With SCAN0, we obtain for CsFrAt₂ (#123) (biaxially strained by -1.6% in the (001) plane) a theoretical min. direct gap of 4.637 eV.
Calculations on Li4HF3 (Pm-3m) (+2.25% shear strain between [110] and [001]) with HSE06 hybrid DFT yield a theoretical min. direct gap of 8.596 eV, an E_strain of 0.788 meV atom⁻¹ and a shearing stress of 1.390 GPa.
Calculations on BiMg₂Ba₄AsSb₂ (#6) with r²SCAN+rVV10+SOC yield a theoretical min. direct gap of 0.654 eV.
With B3LYP, we obtain for MgCd2Zn3Se6 (P3m1) (on the lattice of MgCd2Zn3S6) a theoretical min. direct gap of 2.391 eV.
With DD-r²SCANH, we obtain for CH4 (C2/c) (at 8 GPa) a theoretical min. direct gap of 12.37 eV.
Calculations on Ga₂GeSe (#122) (6 GPa) with GLLB-SC yield a theoretical min. direct gap of 1.481 eV.
With DFT (PBEsol), we obtain for PdP2O6 (Pmna) (+3% uniaxial strain along [100]) a theoretical min. direct gap of 1.827 eV.
With HSE06+D3(BJ), we obtain for Zr₂SSe₂Te (#6) (uniaxial [001] strain of +0.8%) (remark: doubtful: the gap is so narrow that the bands may be crossed or inverted) a theoretical min. direct gap of 0.442 eV.
With HISS, we obtain for Sb₄Se₄TeS (#10) (biaxially strained by -1% in the (001) plane) a theoretical min. direct gap of 0.555 eV.
With B1WC, we obtain for SiGe (#38) a theoretical min. direct gap of 1.335 eV.
Calculations on Cs₂H₂FCl₃ (#42) with HSE06 hybrid DFT yield a theoretical min. direct gap of 6.087 eV.
Calculations on TaK₂SBr₅ (#107) with DFT (PBEsol) yield a theoretical min. direct gap of 1.523 eV.
Calculations on Al4SiC4 (P63mc) with AM05 yield a theoretical min. direct gap of 1.682 eV. In experiments on it, the smallest direct gap is 3.2 eV (hexagonal wurtzite-type Al4SiC4, phase modulated spectroscopic ellipsometry).
Calculations on Zn₂Cd₂BeTe₅ (#44) with HSE06 hybrid DFT yield a theoretical min. direct gap of 2.084 eV.
With revM11, we obtain for SnCl3Br (Pmn21) (at 1.5 GPa) a theoretical min. direct gap of 9.437 eV.
With HSE06 hybrid DFT, we obtain for SnAlNaTeSe₃ (#1) (6 GPa) a theoretical min. direct gap of 2.594 eV.
Calculations on Al₂YN₃ (#36) with WC yield a theoretical min. direct gap of 2.281 eV.
Calculations on MgZnIn4O8 (F-43m) with optPBE-vdW yield a theoretical min. direct gap of 1.745 eV.
Calculations on rutile GeO₂ (biaxially strained by -1% in the (110) plane) with PBE0 yield a theoretical min. direct gap of 4.695 eV. As measured, unstrained GeO2 (rutile, P42/mnm) has a band gap of 4.68 eV (10 K, optical absorption).
With HSE06+D3(BJ), we obtain for GaAlSeS (P3m1) a theoretical min. direct gap of 2.710 eV.
Calculations on RbPS3 (Immm) with revPBE0 yield a theoretical min. direct gap of 3.785 eV.
With DFT (PBEsol), we obtain for IrCdNaH₆ (#216) a theoretical min. direct gap of 3.681 eV.
With DFT (PBEsol), we obtain for AlSc₃N₄ (#221) (4 GPa) a theoretical min. direct gap of 0.250 eV.
Calculations on PtZrS₃Te (#156) (biaxially strained by +1% in the (0001) plane) with r²SCAN+D3(BJ) yield a theoretical min. direct gap of 0.662 eV.